Simulation summary

BaAlGeH in P3m1, -1.6% uniaxial strain along [0001] by PBEsol → unit-cell parameter a 4.342 Å, c lattice constant 5.021 Å, ρ 4.820 g/cm^3, average nearest-neighbour interatomic distance 2.148 Å, minimum first-shell distance around H 1.739 Å, longest center-to-vertex distance in the H coordination polyhedron 1.739 Å; vs experimental value: unstrained BaAlGeH (P3m1): a = 4.345, c = 5.216 Å (300 K, diffraction)
Sc$_{2}$GaN$_{3}$ in Immm, #71 by PBEsol → unit-cell parameter a 3.107 Å, lattice constant b 4.459 Å, c lattice constant 9.209 Å, ρ 5.249 g/cm^3, average nearest-neighbour interatomic distance 2.167 Å
ordered AlP$_{0.5}$Sb$_{0.5}$ in P3m1, #156, P = 0.5 GPa by PBEsol → unit-cell parameter a 4.084 Å, c lattice constant 6.757 Å, ρ 3.516 g/cm^3, average nearest-neighbour interatomic distance 2.446 Å, minimum first-shell distance around Al 2.374 Å, longest center-to-vertex distance in the Al coordination polyhedron 2.657 Å
B1 rubidium fluoride by PBEsol → unit-cell parameter a 5.610 Å, ρ 3.931 g/cm^3, average nearest-neighbour interatomic distance 2.805 Å, avg. distance from Rb to its 6 NNs 2.805 Å; vs experimental value: a = 5.63 Å (NaCl structure, x-ray diffraction), density = 3.74 g/cm³ (rock-salt)
rock-salt barium oxide, P = 6 GPa by PBEsol → unit-cell parameter a 5.370 Å, ρ 6.578 g/cm^3, average nearest-neighbour interatomic distance 2.685 Å, minimum first-shell distance around Ba 2.685 Å, longest center-to-vertex distance in the Ba coordination polyhedron 2.685 Å, dilatation ΔV/V -6.383 %; vs experimental value: BaO (Fm-3m) at ambient pressure: a = 5.52 Å (powder, X-ray diffraction); BaO (cubic, Fm-3m) at ambient pressure: density = 5.992 g/cm³ (single crystal, 298 K)
cubic zinc selenide, -1% axial strain in the [111] direction by PBEsol → unit-cell parameter a 5.621 Å, ρ 5.400 g/cm^3, average nearest-neighbour interatomic distance 2.428 Å, minimum first-shell distance around Se 2.428 Å, longest center-to-vertex distance in the Se coordination polyhedron 2.436 Å, average lateral strain 0.254 %; vs experimental value: unstrained ZnSe (sphalerite, F-43m): density = 5.28 g/cm³; unstrained ZnSe (zincblende, F-43m): a = 5.669 Å (298 K)
LiBaAs in P-6m2, #187 by PBEsol → unit-cell parameter a 4.500 Å, c lattice constant 4.530 Å, ρ 4.581 g/cm^3, average nearest-neighbour interatomic distance 2.881 Å, minimum first-shell distance around As 2.598 Å, longest center-to-vertex distance in the As coordination polyhedron 2.598 Å
tetragonal lead titanate in P4mm, #99 by PBEsol → unit-cell parameter a 3.862 Å, ρ 7.925 g/cm^3, average nearest-neighbour interatomic distance 1.991 Å, minimum first-shell distance around Pb 2.493 Å, longest center-to-vertex distance in the Pb coordination polyhedron 2.783 Å; vs experimental value: a = 3.897 Å (tetragonal perovskite, ceramic, X-ray diffraction), density = 7.82 g/cm³ (macedonite, tetragonal perovskite)
half-Heusler TiPtGe in F-43m, at 6 GPa by PBEsol → unit-cell parameter a 5.854 Å, ρ 10.45 g/cm^3, average nearest-neighbour interatomic distance 2.535 Å, minimum first-shell distance around Ge 2.535 Å, longest center-to-vertex distance in the Ge coordination polyhedron 2.535 Å, dilatation ΔV/V -3.254 %; vs experimental value: TiPtGe (F-43m) at ambient pressure: a = 5.935 Å (powder, diffraction)
InBN2 in P-4m2 by PBEsol → unit-cell parameter a 2.919 Å, c lattice constant 4.653 Å, ρ 6.436 g/cm^3, average nearest-neighbour interatomic distance 1.776 Å, minimum first-shell distance around In 2.112 Å, longest center-to-vertex distance in the In coordination polyhedron 2.112 Å
Y2C in R-3m, at 3 GPa by PBEsol → unit-cell parameter a 3.520 Å, c lattice constant 17.89 Å, ρ 4.926 g/cm^3, average nearest-neighbour interatomic distance 2.432 Å, minimum first-shell distance around C 2.432 Å, longest center-to-vertex distance in the C coordination polyhedron 2.432 Å; vs experimental value: Y2C (R-3m) at ambient pressure: a = 3.625, c = 17.964 Å (diffraction)
half-Heusler TaRuSb by PBEsol → unit-cell parameter a 6.123 Å, ρ 11.68 g/cm^3, average nearest-neighbour interatomic distance 2.651 Å, avg. distance from Ta to its 4 NNs 2.651 Å; vs experimental value: a = 6.135 Å (experimental value quoted from Evers et al.)